Experiment gives Bi2PbSe4 (R-3m) a band gap of 0.32 eV. According to vdW-DF-cx, rhombohedral Bi$_{2}$PbSe$_{4}$ in R-3m, #166 has a computed band gap of 0.25 eV. According to HSE06, monoclinic indium niobate in C2/m, #12 has a computed band gap of 5.05 eV. According to HSE06, PrAsO4 in I41/a (remark: 4f levels left out) has a computed band gap of 6.22 eV. Experimentally, Y3Al5O12 (Ia-3d) has an optical gap of 6.2 eV (garnet, approximate, ultraviolet absorption). According to GW (G0W0@r²SCAN), YAG (YAG) in Ia-3d, #230 (start: r²SCAN) has a computed band gap of 7.42 eV. Measurements on SnLi2S3 (C2/c) find a band gap of 2.38 eV. At the r²SCAN+rVV10 level, monoclinic SnLi$_{2}$S$_{3}$ in C2/c, #15 shows a computed band gap of 1.77 eV. According to an optimally tuned hybrid with spin-orbit coupling, tetragonal InCd$_{2}$CuS$_{4}$ in I-4, #82 has a computed band gap of 1.71 eV. According to HSE06, monoclinic NbIn$_{31}$S$_{32}$ in Cm, #8 has a computed band gap of 1.40 eV. At the r2SCAN level, tetragonal Pt$_{8}$Ta in I4/mmm, #139 shows a computed band gap of 0.00 eV.